Within r2SCAN+rVV10, Sr2CoRhSi2 (P-4m2) is found to have a shear modulus of 31.8 GPa, a Young's modulus of 76.1 GPa, a Poisson ratio of 0.20, a density of 4.64 g/cm³, a hydrostatic bulk modulus of 32.6 GPa and a universal anisotropy index of 2.5.
cubic Laves phase CaNi2 was studied in r2SCAN meta-GGA, where its shear modulus equals 44.4 GPa, its Young's modulus equals 116 GPa, its Poisson ratio equals 0.31, its density equals 5.80 g/cm³, its hydrostatic bulk modulus equals 100 GPa and its universal anisotropy index equals 0.16.
BaLa4Se5 (C2/m) was studied in r2SCAN+rVV10, where its shear modulus equals 34.2 GPa, its Young's modulus equals 87.7 GPa, its Poisson ratio equals 0.28, its density equals 6.16 g/cm³, its hydrostatic bulk modulus equals 67.1 GPa and its universal anisotropy index equals 2.6.
Zr2Pt2GaBi (I-42d) was studied in r2SCAN meta-GGA, where its shear modulus equals 59.0 GPa, its Young's modulus equals 155 GPa, its Poisson ratio equals 0.31, its density equals 11 g/cm³, its hydrostatic bulk modulus equals 136 GPa and its universal anisotropy index equals 0.11.
Sc8CO3S3 (R-3m) was studied in r2SCAN meta-GGA, where its shear modulus equals 84.8 GPa, its Young's modulus equals 207 GPa, its Poisson ratio equals 0.22, its density equals 3.84 g/cm³, its hydrostatic bulk modulus equals 125 GPa and its universal anisotropy index equals 0.04.
Ba3Au2In (P4/mmm) was studied in r2SCAN meta-GGA, where its shear modulus equals 14.9 GPa, its Young's modulus equals 38.6 GPa, its Poisson ratio equals 0.30, its density equals 7.51 g/cm³, its hydrostatic bulk modulus equals 31.4 GPa and its universal anisotropy index equals 0.08.
CuPdTe4 (P2/m) was studied in r2SCAN meta-GGA, where its shear modulus equals 24.9 GPa, its Young's modulus equals 65.7 GPa, its Poisson ratio equals 0.32, its density equals 7.66 g/cm³, its hydrostatic bulk modulus equals 60.0 GPa and its universal anisotropy index equals 1.2.
Within r2SCAN meta-GGA, perovskite gadolinium indate is found to have a shear modulus of 63.8 GPa, a Young's modulus of 170 GPa, a Poisson ratio of 0.33, a density of 8.05 g/cm³, a hydrostatic bulk modulus of 161 GPa and a universal anisotropy index of 0.28.
Within r2SCAN meta-GGA, SnTaSe2 (P6_3/mmc) is found to have a shear modulus of 28.4 GPa, a Young's modulus of 74.7 GPa, a Poisson ratio of 0.31, a density of 8.04 g/cm³, a hydrostatic bulk modulus of 67.2 GPa and a universal anisotropy index of 4.6.
Within r2SCAN meta-GGA, MgPt2Ag (P4/mmm) is found to have a shear modulus of 63.5 GPa, a Young's modulus of 168 GPa, a Poisson ratio of 0.33, a density of 13.7 g/cm³, a hydrostatic bulk modulus of 160 GPa and a universal anisotropy index of 0.72.
Within r2SCAN meta-GGA, Sr3Pd4In2 (C2/m) is found to have a shear modulus of 21.7 GPa, a Young's modulus of 57.9 GPa, a Poisson ratio of 0.33, a density of 6.74 g/cm³, a hydrostatic bulk modulus of 56.4 GPa and a universal anisotropy index of 0.37.
tetraphosphorus hexasulfide (P2_1/m) was studied in r2SCAN+rVV10, where its shear modulus equals 7.2 GPa, its Young's modulus equals 18.1 GPa, its Poisson ratio equals 0.26, its density equals 2.23 g/cm³, its hydrostatic bulk modulus equals 12.2 GPa and its universal anisotropy index equals 0.92.
Within r2SCAN+rVV10, Te (Pm-3m) is found to have a shear modulus of 8.5 GPa, a Young's modulus of 24.3 GPa, a Poisson ratio of 0.43, a density of 6.64 g/cm³, a hydrostatic bulk modulus of 57.4 GPa and a universal anisotropy index of 22. In experiments on Te (A8, P3121), the Young's modulus is 41.2 GPa. In experiments on Te (P3121), the bulk modulus is 23 GPa (298 K, isothermal). In experiments on Te (hexagonal (trigonal symmetry), P3121), the density is 6.24 g/cm³ (298 K). In experiments on Te (hexagonal, P3121), the Poisson's ratio is 0.33. In experiments on Te (trigonal, P3121), the shear modulus is 16 GPa.
Within r2SCAN+rVV10, AuInZrTe3 (P21/m) is found to have a shear modulus of 13.5 GPa, a Young's modulus of 35.9 GPa, a Poisson ratio of 0.33, a density of 7.60 g/cm³, a hydrostatic bulk modulus of 34.2 GPa and a universal anisotropy index of 6.5.
Fe5O4F8 (Cmmm) was studied in r2SCAN+U, where its shear modulus equals 47.7 GPa, its Young's modulus equals 125 GPa, its Poisson ratio equals 0.31, its density equals 4.28 g/cm³, its hydrostatic bulk modulus equals 106 GPa and its universal anisotropy index equals 1.9.
CsCl-type CoSi (Pm-3m) was studied in r2SCAN meta-GGA, where its shear modulus equals 92.3 GPa, its Young's modulus equals 242 GPa, its Poisson ratio equals 0.31, its density equals 6.85 g/cm³, its hydrostatic bulk modulus equals 216 GPa and its universal anisotropy index equals 0.06. Experiment gives CoSi (P213) a bulk modulus of 207 GPa. Experiment gives CoSi (cubic, P213) a density of 6.6 g/cm³.
TiPdPb (F-43m) was studied in r2SCAN meta-GGA, where its shear modulus equals 40.8 GPa, its Young's modulus equals 110 GPa, its Poisson ratio equals 0.35, its density equals 9.75 g/cm³, its hydrostatic bulk modulus equals 119 GPa and its universal anisotropy index equals 0.19.
Within r2SCAN meta-GGA, GaAl2CrS6 (C2/c) is found to have a shear modulus of 43.5 GPa, a Young's modulus of 111 GPa, a Poisson ratio of 0.28, a density of 3.21 g/cm³, a hydrostatic bulk modulus of 83.6 GPa and a universal anisotropy index of 0.57.
Within r2SCAN meta-GGA, cubic La2O3 (Ia-3) is found to have a shear modulus of 42.6 GPa, a Young's modulus of 114 GPa, a Poisson ratio of 0.34, a density of 5.87 g/cm³, a hydrostatic bulk modulus of 119 GPa and a universal anisotropy index of 0.17. Experiment gives it a density of 5.898 g/cm³ (cubic). Experiment gives La2O3 (A-type hexagonal, P-3m1) a bulk modulus of 113 GPa.
Y5Ag4Au (P4/mmm) was studied in r2SCAN meta-GGA, where its shear modulus equals 31.1 GPa, its Young's modulus equals 82.2 GPa, its Poisson ratio equals 0.32, its density equals 7.53 g/cm³, its hydrostatic bulk modulus equals 76.3 GPa and its universal anisotropy index equals 0.07.
Sc2GeAt2 (R-3m) was studied in r2SCAN+rVV10, where its shear modulus equals 18.3 GPa, its Young's modulus equals 46.0 GPa, its Poisson ratio equals 0.26, its density equals 6.52 g/cm³, its hydrostatic bulk modulus equals 28.7 GPa and its universal anisotropy index equals 2.5.
SrLa5Zn4 (P4/mmm) was studied in r2SCAN meta-GGA, where its shear modulus equals 19.4 GPa, its Young's modulus equals 48.8 GPa, its Poisson ratio equals 0.26, its density equals 5.69 g/cm³, its hydrostatic bulk modulus equals 33.6 GPa and its universal anisotropy index equals 0.34.
Within r2SCAN meta-GGA, ScPd2ZnAl2 (P-3m1) is found to have a shear modulus of 40.3 GPa, a Young's modulus of 109 GPa, a Poisson ratio of 0.35, a density of 6.54 g/cm³, a hydrostatic bulk modulus of 113 GPa and a universal anisotropy index of 0.96.
La4In3Sn (Pmm2) was studied in r2SCAN meta-GGA, where its shear modulus equals 27.1 GPa, its Young's modulus equals 69.1 GPa, its Poisson ratio equals 0.27, its density equals 6.41 g/cm³, its hydrostatic bulk modulus equals 51.1 GPa and its universal anisotropy index equals 0.80.
Within r2SCAN meta-GGA, MoFeNi (C2/m) is found to have a shear modulus of 67.3 GPa, a Young's modulus of 183 GPa, a Poisson ratio of 0.36, a density of 9.32 g/cm³, a hydrostatic bulk modulus of 218 GPa and a universal anisotropy index of 2.6.
SrS2 (C2/c) was studied in r2SCAN+rVV10, where its shear modulus equals 21.7 GPa, its Young's modulus equals 56.3 GPa, its Poisson ratio equals 0.30, its density equals 3.33 g/cm³, its hydrostatic bulk modulus equals 46.0 GPa and its universal anisotropy index equals 0.73.
Y2(SO4)3 (C2/c) was studied in r2SCAN meta-GGA, where its shear modulus equals 35.4 GPa, its Young's modulus equals 90.8 GPa, its Poisson ratio equals 0.28, its density equals 3.44 g/cm³, its hydrostatic bulk modulus equals 66.2 GPa and its universal anisotropy index equals 0.74. Experimentally, Y2(SO4)3 (phase not stated) has a density of 2.606 g/cm³.
NiCu3 (Cmmm) was studied in r2SCAN meta-GGA, where its shear modulus equals 65.7 GPa, its Young's modulus equals 176 GPa, its Poisson ratio equals 0.34, its density equals 9.31 g/cm³, its hydrostatic bulk modulus equals 181 GPa and its universal anisotropy index equals 1.9.
FeCo2Al8 (Immm) was studied in r2SCAN meta-GGA, where its shear modulus equals 81.2 GPa, its Young's modulus equals 202 GPa, its Poisson ratio equals 0.24, its density equals 4.33 g/cm³, its hydrostatic bulk modulus equals 128 GPa and its universal anisotropy index equals 0.82.
VNi4Ga (C2/m) was studied in r2SCAN meta-GGA, where its shear modulus equals 78.4 GPa, its Young's modulus equals 209 GPa, its Poisson ratio equals 0.33, its density equals 8.72 g/cm³, its hydrostatic bulk modulus equals 209 GPa and its universal anisotropy index equals 1.3.
SmRh2Ge2 (I4/mmm) was studied in r2SCAN meta-GGA, where its shear modulus equals 73.4 GPa, its Young's modulus equals 188 GPa, its Poisson ratio equals 0.28, its density equals 9.38 g/cm³, its hydrostatic bulk modulus equals 141 GPa and its universal anisotropy index equals 0.22.
Mn7ZnN2 (P4/mmm) was studied in r2SCAN meta-GGA, where its shear modulus equals 94.3 GPa, its Young's modulus equals 229 GPa, its Poisson ratio equals 0.22, its density equals 6.54 g/cm³, its hydrostatic bulk modulus equals 135 GPa and its universal anisotropy index equals 0.10.